Calculations on Mn3Co5 [No. 25] with r2SCAN meta-GGA yield a density of states within about 0.2 eV of the Fermi level of 1.310 states/eV per atom, a spin polarisation near the Fermi level of -14.76 % and a largest spin moment on one atom of 2.955 μB.
Calculations on Pd8Cu [No. 139] with GFN1-xTB (tight binding) yield an elastic constant C44 of 34.23 GPa, a Poisson's ratio (Hill average) of 0.422, a longitudinal speed of sound in a polycrystal of 3.967 km/s, a transverse speed of sound in a polycrystal of 1.458 km/s and an elastic Debye temperature of 197.7 K.
With DFT-LDA, we obtain for Ca2ZrPdO6 [Fm-3m] a formation energy of -2.63 eV per atom.
Calculations on WRu2Ni3Al4 [No. 99] (+3% strain applied along the [110] axis) with r2SCAN meta-GGA yield a density of states within about 0.2 eV of the Fermi level of 0.606 states/eV per atom and a uniaxial stress, positive in tension of 7.374 GPa.
Calculations on inverse Heusler Fe2CoSi [No. 216] with optPBE-vdW yield an elastic constant C12 of 181.4 GPa, an elastic constant C44 of 131.3 GPa, a largest spin moment on one atom of 2.619 μB, a Poisson's ratio (Hill average) of 0.317, a longitudinal speed of sound in a polycrystal of 6.701 km/s and a transverse speed of sound in a polycrystal of 3.466 km/s.
With SevenNet-l3i5 (machine-learned potential), we obtain for KScS2 [No. 194] a volume of 23.2 Å³ per atom. When KScS2 (R-3m) is measured, the volume is 22.76 Å³/atom (292 K, diffraction).
Calculations on Pb4SnSTe4 [No. 107] with HISS yield a calculated band gap of 0.61 eV.
Calculations on BaSc2Al2O7 [No. 176] (under an applied pressure of 4.5 GPa) with r2SCAN meta-GGA (remark: doubtful) yield a mean electron effective mass of 2.53 electron masses.
With SCAN, we obtain for CaCuAs [No. 189] (remark: doubtful: it includes the strain energy of another functional's geometry) a formation energy of -0.81 eV per atom.
With DFT-LDA, we obtain for LiBa2Fe2N3 [No. 15] a net magnetic moment of 0.00 μB per atom.
Calculations on LaGa2Si2 [No. 164] with HSE06 hybrid DFT yield a calculated band gap of 0.00 eV.
Calculations on GaAl5As4Sb2 [P3m1] (+1.8% shear strain between [0001] and [1-100]) with MACE-MPA-0 (machine-learned potential) yield an energy relative to the unstrained cell of 0.651 meV/atom and a shear stress of 0.455 GPa.
With DFT (PBEsol), we obtain for CsPo [No. 216] a volume of 82.0 Å³ per atom.
With SCAN, we obtain for VWTa2C4 [No. 166] a reflectance at 589 nm of 53.14 %, a refractive index at 589 nm of 2.357, an extinction coefficient at 589 nm of 2.975, a refractive index at 193 nm of 2.210 and an extinction coefficient at 193 nm of 2.336.
With DFT-LDA, we obtain for Mo5Ru3Ni2 [Cm] (at 7.5 GPa) a density of states within about 0.2 eV of the Fermi level of 0.933 states/eV per atom.
With r2SCAN meta-GGA, we obtain for Co4Ni3 [I4/mmm] an elastic constant C13 of 167.3 GPa, an elastic constant C33 of 297.4 GPa, an elastic constant C44 of 151.3 GPa, a largest spin moment on one atom of 1.964 μB, a Poisson's ratio (Hill average) of 0.287 and a longitudinal speed of sound in a polycrystal of 6.265 km/s.